- orthorhombic Ba2Mg2Al5Ga (C222, No. 21): DFT (LDA) calculated bandgap energy 0.00 eV
- tetragonal GaBP2 (P-4m2, No. 115), -0.8% uniaxial strain along [100]: evGW@r²SCAN calculated bandgap energy 1.40 eV
- monoclinic Fe6Co2NiPd3 (C2/m, No. 12): DFT-r2SCAN (remark: doubtful: it relaxed to a cell whose proportions differ from the given one's by over 8%) calculated bandgap energy 0.00 eV
- monoclinic OsSbS (P2_1/c, No. 14), on the lattice of FeSbS: DD-r²SCANH calculated bandgap energy 1.88 eV [lab value: unstrained OsSbS (P21/c): band gap 1.2 eV (powder, 300 K, handbook value)]
- tetragonal Pd2PtSn (P4/mmm, No. 123), -4.5% biaxial strain in the (001) plane, other dimensions held: DFT-PBEsol calculated bandgap energy 0.00 eV
- cubic strontium hexafluorogermanate (Fm-3m, No. 225), -1.2% biaxial strain in the (111) plane: r²SCAN+SOC calculated bandgap energy 7.30 eV
- rhombohedral Ga3AlN2Sb2 (R3m, No. 160): DFT-HSE06 calculated bandgap energy 0.00 eV
- Sc2PdZn (P4/mmm): DFT-HSE06 calculated bandgap energy 0.00 eV
- orthorhombic CaMgS2 (Cmcm, No. 63): DD-RSH-CAM calculated bandgap energy 4.61 eV
- orthorhombic ordered Sn0.125Si0.875 (Amm2, No. 38): SCAN0 calculated bandgap energy 1.50 eV
- MAX-phase niobium gallium carbide, -1.2% biaxial strain in the (11-20) plane: PBEsol+DMFT calculated bandgap energy 0.00 eV
- rhombohedral CrSnS2 (R-3m, No. 166): HSE12s (remark: not the ground state) calculated bandgap energy 0.00 eV
- SbP5 (Cm): r²SCAN0 calculated bandgap energy 1.42 eV
- tetragonal Au2InAlSe4 (I-4, No. 82), on the lattice of Ag2InAlSe4: HISS calculated bandgap energy 0.80 eV
- monoclinic AlGaTe3 (Cc, No. 9), -2% biaxial strain in the (100) plane: mTASK calculated bandgap energy 1.39 eV
- monoclinic La2AgAuIn2Ga4 (C2, No. 5), +1.6% biaxial strain in the (001) plane, other dimensions held: HSEsol+SOC calculated bandgap energy 0.00 eV